First-principles data

[HSE] Er2CTe (P63/mmc) (remark: 4f levels left out): theoretical energy gap = 0.0 eV
[vdW-DF-cx] HfSiTe (P4/nmm): theoretical energy gap = 0.0 eV
[r²SCAN] FeRh4Si2 (R-3m): theoretical energy gap = 0.0 eV
[HSE] GaBe2AgSe4 (I-42m): theoretical energy gap = 2.7 eV
[HSE] Cr2MnK2S6 (C2/m): theoretical energy gap = 1.3 eV
[B3LYP] Zn2CdO3 (Cc): theoretical energy gap = 2.0 eV
[PBE0] NbCu2LaBa2O8 (I4/mcm): theoretical energy gap = 3.2 eV
[DD-RSH-CAM with spin-orbit coupling] Cu2CdSiS4 (Pmn21): theoretical energy gap = 3.0 eV; vs expt.: optical gap 2.52 eV (at an unstated temperature, by diffuse reflectance spectroscopy)
[HSE] Mg2SrN2 (P-3m1): theoretical energy gap = 2.9 eV
[HSE] AgNaCl4 (P21/c): theoretical energy gap = 1.9 eV
[HSE] Y4C2F (R-3m): theoretical energy gap = 0.0 eV
[r²SCAN] PtRhSr4 (C2/c): theoretical energy gap = 0.0 eV